{"compound": "CaPtO3", "space_group": "Cmcm", "method": "revPBE+D3", "a-axis length [angstrom]": 3.155, "lattice constant b [angstrom]": 9.861, "c [angstrom]": 7.371, "observed": "a = 3.126, b = 9.92, c = 7.351 Å (on the paper's own axes)"}
{"compound": "thorium monosilicide (ThSi)", "space_group": "Pnma", "method": "optB86b-vdW", "mean atomic volume [Å^3/atom]": 24.1, "observed": "volume 24.08 Å³/atom (diffraction)"}
{"compound": "AlOCl", "space_group": "Pmmn", "method": "B3LYP", "remark": "it relaxed far from the starting structure", "mean atomic volume [Å^3/atom]": 21.4, "observed": "volume 16.71 Å³/atom (diffraction)"}
{"compound": "NaV2O4", "space_group": "C2/c", "method": "r2SCANh", "Debye temperature T_D [K]": 516}